First-principles data

GaSrLi3Te4 (space group P-43m) by GW (G0W0@PBE) → calculated energy gap 1.83 eV
Pb3Sn3C4Ge2 (space group P3m1), under 3 GPa by rev-vdW-DF2 → calculated energy gap 0.00 eV
GaScIn2O6 (space group R3), [11-20] axis strained by -2.4%, remaining dimensions unchanged by optB88-vdW → calculated energy gap 2.33 eV
Sn6PAs3 (space group R-3m) by HSEsol → calculated energy gap 0.00 eV
Ga3InP3Sb (space group Pmm2), [100] axis strained by +2.4%, remaining dimensions unchanged by r²SCAN → calculated energy gap 0.18 eV
WMoTe4, 2D slab by HSE06@PBE → calculated energy gap 1.70 eV
Ti4O5 (space group I4/m) by r2SCAN+rVV10 → calculated energy gap 0.00 eV
MgZnO2 (space group Cmmm) by PBE+D3 → calculated energy gap 1.92 eV [measured: MgZnO2 (alloy, P63mc): band gap 4.5 eV (film)]
cubic CsPbF3 (space group Pm-3m) by HSE06@PBE → calculated energy gap 3.65 eV
Bi2PbBa2 (space group Cmc21) by GGA-PBEsol (remark: doubtful: the gap is so narrow that the bands may be crossed or inverted) → calculated energy gap 0.14 eV
Zn2HgO3 (space group P3m1) by r²SCAN → calculated energy gap 0.00 eV
Sr4As2O (space group I4/mmm), +3% uniaxial strain along [110] by HSE06@PBE → calculated energy gap 1.87 eV